Computed values

PET-OMAD-S (machine-learned potential) gives TaPd5 (#12) an elastic Debye temperature θ_D of 341.2 K. r2SCAN+rVV10 gives Cu3Ag3Al2 (#11) (SL with (m, n) = (2, 2)) an average DOS within approximately ±0.4 eV of the Fermi level of 0.281 states/eV per atom. mTASK gives Zr3GaN (Cmcm) an average DOS within approximately ±0.4 eV of the Fermi level of 0.471 states/eV per atom. HSE predicts that Sr6SeTeS4 (#5) has an average bond length from Sr to its 6 closest atoms of 3.099 Å. r²SCAN predicts that MgNd2CoCd (#123) (remark: doubtful: the cell isn't fully relaxed) has a formation energy of -0.11 eV atom⁻¹. MACE-MPA-0 (machine-learned potential) predicts that BaAu3Ga (#107) has a cell volume per atom of 24.4 Å3/atom. r²SCAN predicts that wurtzite MgS (P63mc) has a cell volume per atom of 22.7 Å3/atom. In the lab, MgS (Fm-3m) shows a volume of 17.61 Å³/atom (diffraction). PBEsol+DMFT predicts that ordered Ta0.5Nb0.5FeNi2 (#123) (SL with (m, n) = (1, 1)) has a maximum dynamically screened moment of a d shell in the paramagnetic state of 0.591 μ_B, a largest instantaneous d-shell magnetic moment of 1.811 μ_B and a QP mass enhancement of 1.611. r²SCAN predicts that ordered Ba0.5Sr0.5Se0.25S0.25Te0.5 (#25) (SL with (m, n) = (1, 1)) has a computed band gap E_g of 2.05 eV. rVV10 predicts that NbS2H (#160) has a cell volume per atom of 15.5 Å3/atom. GGA-PBEsol predicts that W2Ag2CuAl3 (#99) has a formation energy of 0.25 eV atom⁻¹. GGA-PBEsol gives Al2AsP (P-3m1) (2 + 2 superlattice) a cell volume per atom of 16.9 Å3/atom.